Calculated properties

We ran PBE+D2 on CdMnSSe (space group P3m1) (magnetic ordering: ferromagnetic) and found that its largest local magnetic moment (spin contribution) is 4.155 μ_B.
In experiments on H2NiO2 (P-3m1), the ordered moment is 2 μB (beta, brucite type, powder, for Ni, neutron diffraction). When H₂NiO₂ (space group P3̄m1) is calculated with LDA+U, the largest local magnetic moment (spin contribution) is 1.670 μ_B.
When MnHgSe₂ (space group R3m) is calculated with DFT-r2SCAN (remark: not the ground state), the largest local magnetic moment (spin contribution) is 4.352 μ_B.
We ran r2SCAN+rVV10 on α′-NaV₂O₅ (orthorhombic Pmmn starting cell) and found that its largest local magnetic moment (spin contribution) is 0.579 μ_B.
We ran PBE+U on CaFe₂SiO₆ (space group Cc) and found that its largest local magnetic moment (spin contribution) is 4.280 μ_B.
As measured, unstrained FePS3 (monoclinic layered, C2/m) has an ordered moment of 4.52 μB (single crystal, for Fe, 2 K, single-crystal neutron diffraction). When FePS₃ (space group C2/m) (ε_biax = -2.4% in the (001) plane) is calculated with optB88-vdW (remark: not the ground state), the largest local magnetic moment (spin contribution) is 3.231 μ_B, the strain energy per atom is 11.35 meV atom⁻¹ and the mean in-plane stress (negative in compression) is -3.947 GPa.
When Mn₄Co₄CN (space group P4/mmm) (pressurized to 1.5 GPa) is calculated with DFT-PBEsol, the largest local magnetic moment (spin contribution) is 2.126 μ_B.
When Hf₃CoPd₂Si₃ (space group P2₁/m) is calculated with DFT-PBE, the largest local magnetic moment (spin contribution) is 0.000 μ_B.
We ran DFT-r2SCAN on KRb₃Ni₂O₄ (space group Amm2) (ε_biax = +1.2% in the (001) plane) and found that its largest local magnetic moment (spin contribution) is 1.280 μ_B.
When Eu₂CoIn₈ (space group P4/mmm) is calculated with PBE+U, the largest local magnetic moment (spin contribution) is 6.730 μ_B.
When a sheet of MnBi2Te4 (+1% biaxial strain in its plane) is calculated with RPBE, the largest local magnetic moment (spin contribution) is 4.152 μ_B.
When Zr₄FeP (space group P4/mcc) is calculated with DFT-PBE, the largest local magnetic moment (spin contribution) is 0.000 μ_B.
We ran PBE+U on LiZnCrF₆ (space group P3̄1c) and found that its largest local magnetic moment (spin contribution) is 2.910 μ_B.
Experimentally, unstrained Mn2O3 (Pbca) has an ordered moment of 3.5 μB (for Mn, 2 K, neutron powder diffraction). We ran DFT-PBEsol on Mn₂O₃ (space group Ia3̄) (uniaxial strain ε = +1.5% along [001]) and found that its largest local magnetic moment (spin contribution) is 3.284 μ_B, its strain energy per atom is 1.351 meV atom⁻¹ and its longitudinal stress in uniaxial tension (+) or compression (−) is 2.801 GPa.
When LuCrO3 (Pnma) is measured, the ordered moment is 2.76 μB (orthorhombic perovskite (GdFeO3 type), for Cr, 1.5 K, neutron powder diffraction). We ran DFT-r2SCAN on orthorhombic LuCrO₃ and found that its largest local magnetic moment (spin contribution) is 2.790 μ_B.
When NaCrO₂ (space group C2/m) (fixed CuCrO₂ cell) is calculated with DFT-r2SCAN, the largest local magnetic moment (spin contribution) is 2.755 μ_B.
When Rb2MnFeF6 (space group P4/mmm) is calculated with DFT-r2SCAN, the largest local magnetic moment (spin contribution) is 4.590 μ_B.
We ran HSE06@PBE on K₃MoBr₆ (space group Fm3̄m) and found that its largest local magnetic moment (spin contribution) is 2.345 μ_B.
When Na₂NiSiO₄ (space group Pc) is calculated with DFT-r2SCAN, the largest local magnetic moment (spin contribution) is 1.690 μ_B.
When BaCo₃Ir₄O₁₂ (space group Im3̄) is calculated with PBE+U, the largest local magnetic moment (spin contribution) is 2.530 μ_B.
We ran DFT-HSE06 on a 2D sheet of NiPO₃ (remark: not the ground state) and found that its largest local magnetic moment (spin contribution) is 1.722 μ_B.
When Cu₂CoAl (space group P3m1) is calculated with DFT-PBE (remark: doubtful), the largest local magnetic moment (spin contribution) is 1.066 μ_B.
We ran DFT-r2SCAN on Mg2CrMnF10 (space group P21/c) and found that its largest local magnetic moment (spin contribution) is 3.750 μ_B.
Experimentally, NiWO4 (P2/c) has an ordered moment of 2.25 μB (for Ni, by neutron diffraction, on a single crystal). We ran mBJ on NiWO₄ (space group P2/c) (magnetic ordering: ferromagnetic) and found that its largest local magnetic moment (spin contribution) is 1.798 μ_B.